Computed values

With r2SCAN, we obtain for Sr₂VGeO₆ in No. 225 (shear strain of +1.5% between the [001] and [110] directions) (remark: doubtful: the cells may differ in a second way, such as a distortion that only some of them made, so their differences needn't come from the stated change) a computed E_gap of 0.0 eV.
With r2SCAN, we obtain for AgPtCu₂ in No. 13 (under biaxial strain of +2% in the (001) plane, other dimensions fixed) a mean NN distance of 2.666 Å, a minimum distance from Pt to its nearest neighbors of 2.662 Å and a first-shell Pt bond distance (max.) of 2.854 Å.
Calculations on rocksalt CaO in No. 225 with rigid-ion Morse (force field) yield a longitudinal sound velocity v_l (polycrystalline) of 7.797 km/s, an aggregate shear-wave velocity V_S of 4.389 km/s and a Debye temperature from elastic constants of 609.0 K. In experiments on CaO (Fm-3m), the longitudinal speed of sound is 8.15 km/s (rock salt, polycrystal), the transverse speed of sound is 4.739 km/s (rock salt, 273 K, Hill average of single-crystal constants, ultrasonic pulse) and the Debye temperature is 674.9 K (rock salt, 298 K, from elastic constants, Hill average, pulse ultrasonics).
Calculations on ordered Mg₃PdAl₀.₅Ga₀.₅ in No. 25 (ε_[010] = -0.5%, uniaxial) with r2SCAN yield a first-shell Ga bond distance (max.) of 3.001 Å and an average lateral strain of 0.103 %.
Calculations on ordered GeSe₀.₅Te₀.₅ in No. 31 with MGGAC yield an effective mass of electrons of 0.30 m₀.
Calculations on Ni₄AuSn in No. 12 with PBEsol yield a D_calc of 11.80 g/cm3, a mean NN distance of 2.567 Å, a length of lattice vector a of 8.289 Å, a b-axis length of 3.587 Å, a c of 5.495 Å and a β (conventional cell) of 108.6 deg.
With rev-vdW-DF2, we obtain for MoS₃ in No. 62 an effective mass of electrons of 1.08 m₀.
Calculations on NaYSSe in No. 160 with optB88-vdW yield an effective mass of electrons of 0.55 m₀.
With DD-RSH-CAM, we obtain for ordered Ga₀.₈₇₅Al₀.₁₂₅Te₀.₁₂₅Se₀.₈₇₅ in No. 156 a computed direct gap E_g,dir of 1.772 eV.
With MACE-MPA-0 (machine-learned potential), we obtain for beta-CuCNS in No. 160 (ε_[112̄0] = +0.8%, uniaxial) a volume per atom of 18 Å³ per atom. Experiment gives unstrained CuCNS (Pbca) a volume of 16.53 Å³/atom (diffraction).
With r2SCAN+rVV10, we obtain for ordered Sb₂Se₀.₅S₀.₅ in No. 164 (keeping the Bi₄SeS lattice) a mean NN distance of 2.868 Å and a Sb-site bond distance averaged over the first neighbor shell of 3.041 Å.
Calculations on ordered CsLaTe₀.₅Se₁.₅ in No. 156 with PBEsol yield a C13 of 20.60 GPa, a C33 of 54.64 GPa, a C44 of 18.43 GPa, a VRH Poisson's ratio of 0.271, a longitudinal sound velocity v_l (polycrystalline) of 3.268 km/s and an aggregate shear-wave velocity V_S of 1.831 km/s.
With r2SCAN+rVV10, we obtain for LiAgAl2Sn2Se8 in Imm2 (+1.5% uniaxial strain along [001]) a strain energy of 0.618 meV per atom and a uniaxial normal stress (compression negative) of 0.580 GPa.
With HSE06, we obtain for Fe₃As₂O₈ in No. 2 a magnetization M of 0.9 μB per atom.
Calculations on ZrNbGaC in No. 164 (P3m1 chemical order, 0% hetero-pairs) with PET-OMat-S (machine-learned potential) yield an energy per atom referenced to the P6̄m2-ordered phase with 33% unlike pairs of 3.625 meV per atom.
With r2SCAN+rVV10, we obtain for MgSn₂I₆ in No. 12 a m_h* (harmonic average over directions) of 1.033 m₀.